## orthorhombic Hf₃SnO₈ [Amm2, #38], (001) biaxial strain, ε = +3.6%
DFT (LDA) results
volume: 11.3 Å³/atom

## hexagonal AuInTe₂ [P6̄m2, #187]
DFT (LDA) results
volume: 32.7 Å³/atom

## tetragonal BaSrTi₂O₆ [P4/mmm, #123]
PBEsol+U results
volume: 12.6 Å³/atom

## InAlSb2 [R3m]
DFT (PBEsol) results
volume: 31.9 Å³/atom

## orthorhombic Rb₂Ni₃S₄ [Fmmm, #69]
DFT (PBEsol) results
volume: 21.6 Å³/atom

## SmRuSi [P4/nmm]
MACE-MPA-0 (machine-learned potential) results
volume: 20.2 Å³/atom
lab value: volume 19.50 Å³/atom (diffraction)

## TiO₂-II [Pbcn, #60], +0.5% [001] uniaxial strain
GFN1-xTB (tight binding) results
volume: 9.2 Å³/atom
lab value: unstrained TiO2 (P42/mnm): volume 10.38 Å³/atom (diffraction)

## MgPbSe2 [P4mm], at 2 GPa
vdW-DF-cx results
volume: 25.7 Å³/atom

## rock-salt LaSb, (001) biaxial strain, ε = +0.5%
PET-OMat-S (machine-learned potential) results
volume: 35.4 Å³/atom
lab value: unstrained LaSb (Fm-3m): volume 34.17 Å³/atom (diffraction)

## Hf3Al3C5 [P63/mmc]
DFT (r2SCAN) results
volume: 11.8 Å³/atom

## tetragonal WSe₃ [P4/nmm, #129]
DFT (PBE) results
remark: doubtful: it relaxed to a cell whose proportions differ from the given one's by over 8%
volume: 38.2 Å³/atom

## 1T-SnS₂, (0001) biaxial strain, ε = +2%
r²SCAN+D3(BJ) results
volume: 23.5 Å³/atom

## Nb2W2S7Se [Pm]
GFN1-xTB (tight binding) results
remark: doubtful: this method may have relaxed the cell to another structure than the given one
volume: 16.8 Å³/atom

## rhombohedral Hg₅SSe₄ [R3m, #160], +1% [0001] uniaxial strain
Stillinger-Weber (force field) results
volume: 27.6 Å³/atom

## orthorhombic Nb₂CuAl [Pmmm, #47], (001) biaxial strain, ε = +1%
WC results
volume: 15.7 Å³/atom

## Li2TaNbO6 [C2], -0.5% biaxial strain in the (100) plane
SevenNet-l3i5 (machine-learned potential) results
volume: 12.6 Å³/atom

## rhombohedral GaAlO₃ [R3c, #161]
revPBE+D3 results
volume: 9.3 Å³/atom

## monoclinic SnO₂ [C2/c, #15]
rigid-ion Morse (force field) results
volume: 16.8 Å³/atom
lab value: SnO2 (P42/mnm): volume 11.91 Å³/atom (diffraction)

## Ta5VB4 [P-3m1]
DFT (PBE) results
volume: 13.3 Å³/atom

## rhombohedral CdHgTe₂ [R3m, #160]
DFT (PBEsol) results
volume: 34.6 Å³/atom

## InTe [Fm-3m], -1% uniaxial strain along [001]
PET-OMat-S (machine-learned potential) results
volume: 31.0 Å³/atom
lab value: unstrained InTe (Fm-3m): volume 29.22 Å³/atom (diffraction)

## Rb2CaHfSe4 [C2/m], +2.4% uniaxial strain along [100]
PET-MAD-S 1.6 (machine-learned potential) results
volume: 29.5 Å³/atom

## orthorhombic TaTiSi₂ [Pmc2₁, #26]
PET-OMat-S (machine-learned potential) results
volume: 15.1 Å³/atom

## GePb5C5Sn [Cm], +2% biaxial strain in the (001) plane
PBE+D3 results
volume: 21.3 Å³/atom